Calculated properties

* Ag2Cu4SnAu (P3m1), 1:1 superlattice: DFT (PBEsol) calculated band gap 0.00 eV
* Cu2OS (P-4m2): RPBE density of states within about 0.4 eV of the Fermi level 0.447 states/eV per atom
* RbKNb2O6 (P4mm), 1:1 superlattice: BLYP (remark: doubtful) hole mass (harmonic mean over directions) 1.706 m_e
* TaNb5C3N3 (P31m), 1:1 superlattice: SevenNet-0 (machine-learned potential) elastic Debye temperature 493.9 K
* A-type scandium(III) oxide: hybrid DFT (HSE06) calculated band gap 5.22 eV [experiment: Sc2O3 (cubic, Ia-3): band gap = 6.0 eV]
* Al2AsBi (P-4m2): DFT (PBEsol) elastic constant C44 37.77 GPa, highest zone-centre vibration of the computed cell 338.6 cm⁻¹, Poisson's ratio (Hill average) 0.272, longitudinal speed of sound in a polycrystal 4.292 km/s, transverse speed of sound in a polycrystal 2.401 km/s, elastic Debye temperature 264.9 K
* KAlF4 (potassium aluminum tetrafluoride) (I-4m2): DFT (r2SCAN) hole mass (harmonic mean over directions) 3.576 m_e
* NaAgO (Pmmm), 1:1 superlattice: DFT (r2SCAN) volume 15.3 Å³ per atom [experiment: NaAgO (I-4m2): volume = 17.37 Å³/atom (diffraction)]
* HfCoNi (P-4m2), 2 + 2 superlattice: DFT (PBE) density of states within about 0.4 eV of the Fermi level 1.045 states/eV per atom, spin polarisation near the Fermi level -22.01 %, largest spin moment on one atom 0.565 μB
* AlAg (Pmma), 3 + 3 superlattice: WC volume 16.5 Å³ per atom [experiment: AlAg (R-3m): volume = 17.18 Å³/atom (diffraction)]
* In2SeS, atomically thin sheet: PBE+D3(BJ) lattice constant a 3.936 Å, mean distance to the nearest neighbour 2.594 Å, height between the outermost atoms 5.284 Å
* CdZnTe2 (I-42d): DFT (PBEsol) lattice constant a 6.295 Å, lattice constant c 12.47 Å, density 5.818 g/cm³, mean distance to the nearest neighbour 2.677 Å, mean distance from Zn to its 4 nearest neighbours 2.633 Å